* Ni2SiO4 (Fd-3m): vdW-DF-cx a-axis lattice constant 8.044 Å; vs observed: a = 8.042 Å (spinel, X-ray powder diffraction)
* RbTiO(AsO$_{4}$) (rubidium titanyl arsenate) (Pna2$_{1}$): DFT (PBE) a-axis lattice constant 13.456 Å, cell length b 6.777 Å, unit-cell edge length c 10.899 Å; vs observed: a = 13.261, b = 6.679, c = 10.769 Å (295 K, diffraction, on the paper's own axes)
* CsTmZnTe3 (Cmcm): HSEsol a-axis lattice constant 4.329 Å, cell length b 16.835 Å, unit-cell edge length c 11.434 Å; vs observed: a = 4.347, b = 16.712, c = 11.516 Å (153 K, diffraction, on the paper's own axes)
* perovskite potassium tantalate: r²SCANh a-axis lattice constant 3.981 Å; vs observed: a = 3.989 Å (single crystal)
* SrHI$_{3}$O$_{9}$ (P2$_{1}$/c): HSE06+D3 a-axis lattice constant 7.000 Å, cell length b 15.816 Å, unit-cell edge length c 7.294 Å, β angle 93.51 °
* L21 Ni$_{2}$ZrSn: B3LYP a-axis lattice constant 6.337 Å; vs observed: a = 6.27 Å (MnCu2Al type (Heusler), X-ray powder diffraction)
* LiBa$_{4}$Ga$_{5}$Se$_{12}$ (P-42$_{1}$c): r²SCAN+D4 a-axis lattice constant 13.641 Å, unit-cell edge length c 6.532 Å; vs observed: a = 13.591, c = 6.515 Å (93 K, diffraction)
* HgF (mercurous fluoride) (I4/mmm): OFR2 a-axis lattice constant 3.654 Å, unit-cell edge length c 10.920 Å; vs observed: a = 3.66, c = 10.9 Å (calomel type (D3_1))